Compound & Space group & Case & experimental value & Theory & Remark & Result \\
\hline
YAl$_3$O$_6$ & R3 & same cell size and shape as ScAl$_3$O$_6$ & - & HSE & - & calculated smallest direct gap 7.323 eV \\
NdNi2Ge2 & I4/mmm, tetragonal & - & - & LAK & - & DOS near E$_F$ (about ±0.2 eV) 0.853 states/eV per atom; near-E$_F$ spin polarization -30.10 %; largest on-site spin moment 2.882 μ_B \\
Co$_3$Pt$_2$Cu$_3$ & P4mm & - & - & PET-OMat-S (machine-learned potential) & - & wavenumber of the lowest-lying optical phonon at the Brillouin zone centre (negative if imaginary) 89.89 cm-1 \\
W2Mg3 & Fmmm & - & - & WC & - & DOS near E$_F$ (about ±0.2 eV) 0.481 states/eV per atom \\
PdCu$_5$Sn$_2$ & Pm & +1% strain along [100], no Poisson relaxation & - & AM05 & - & DOS near E$_F$ (about ±0.2 eV) 0.307 states/eV per atom \\
PbSiCSn & Pmm2 & same cell size and shape as GeSiCSn & - & GGA-PBE & doubtful & average electron speed at the Fermi level 8.261 10⁵ m/s \\
Ga$_4$PAs$_2$Sb & P1 & P1 ordered phase, 80% dissimilar pairs & - & GGA-PBEsol & - & formation energy -0.26 eV per atom \\
WMn & Cmmm & applied [100]–[001] shear of +2.25% & - & GGA-PBE & - & mean nearest-neighbor separation 2.555 Å; min. Mn–1NN distance 2.555 Å; largest Mn–ligand distance in the first coordination shell 3.138 Å \\
CdTiO2Se & P4/mmm & on the lattice of CdTiO2S & - & r²SCAN & - & DOS near E$_F$ (about ±0.2 eV) 0.104 states/eV per atom \\
WMo$_3$S$_5$Se$_3$ & Pm & - & - & GW (G₀W₀@PBE) & - & calculated smallest direct gap 1.597 eV \\
SnWO$_5$ & Pmn2$_1$ & -4.5% equibiaxial strain in (010) & - & r²SCAN & - & a-axis lattice constant 3.631 Å; cell length b 3.950 Å; c-axis length 12.78 Å; D$_{calc}$ 6.934 g/cm3; mean nearest-neighbor separation 1.856 Å; min. Sn–1NN distance 1.955 Å \\
RuCu & P-6m2 & - & - & GGA-PBEsol & - & DOS near E$_F$ (about ±0.2 eV) 1.239 states/eV per atom; average electron speed at the Fermi level 3.661 10⁵ m/s; direction-averaged Drude plasma frequency 7.321 eV; ab-plane unscreened plasma frequency 7.926 eV; c-axis Drude plasma frequency 5.931 eV; product of resistivity and electron mean free path, averaged over directions 4.615 10⁻¹⁶ Ω m² \\
MnFeNi & I4mm & - & - & MACE-MPA-0 (machine-learned potential) & - & bulk modulus K 112 GPa \\
BaS$_3$ & P-42$_1$m & - & BaS3 (P-421m): optical gap 2.6 eV (give or take 0.1, at room temperature, from a Tauc plot of transmittance, on a polycrystalline film) & HSE06@PBE & - & calculated smallest direct gap 2.405 eV \\
Al$_4$C$_2$Ge & R3m & - & - & LDA & - & formation energy 0.14 eV per atom \\
CsPdFeF$_5$ & Imma & - & - & PBE+U & - & formation energy -2.36 eV per atom \\
SnO & F-43m & - & - & rev-vdW-DF2 & - & relative energy E$_{rel}$ (reference: Cmc21 structure) 361.4 meV/atom \\
Heusler Co$_2$FeSn & Fm-3m & - & - & GGA-PBEsol & - & calculated E$_g$ 0.00 eV \\
monoclinic AlNbO4 & C2/m & -4.5% biaxial strain in the (001) plane & - & SevenNet-l3i5 (machine-learned potential) & - & wavenumber of the lowest-lying optical phonon at the Brillouin zone centre (negative if imaginary) 123.3 cm-1 \\
MgTiO$_3$ & C2/m & +3% equibiaxial strain in (001) & unstrained MgTiO3 (R-3): density 3.85 g/cm³ & r²SCAN & - & a-axis lattice constant 11.49 Å; cell length b 3.038 Å; c-axis length 6.438 Å; D$_{calc}$ 3.698 g/cm3; mean nearest-neighbor separation 1.907 Å; min. O–1NN distance 1.773 Å \\
ordered Sn$_{0.5}$Ge$_{0.5}$O & P4/nmm & - & - & rev-vdW-DF2 & - & a-axis lattice constant 3.730 Å; c-axis length 9.223 Å; D$_{calc}$ 5.782 g/cm3; mean nearest-neighbor separation 2.165 Å \\
Hf$_2$Zr$_2$NbC$_3$N$_2$ & Imm2 & - & - & TPSS & - & calculated E$_g$ 0.00 eV \\
CsScMo$_2$O$_8$ & P-3m1 & - & - & CHGNet 0.3.0 (machine-learned potential) & without LO-TO splitting & top zone-centre optical mode 932 cm-1 \\
ZrSiC$_2$ & R3m & at a pressure of 5 GPa & - & GGA-PBEsol & - & average electron effective mass 0.72 m0 \\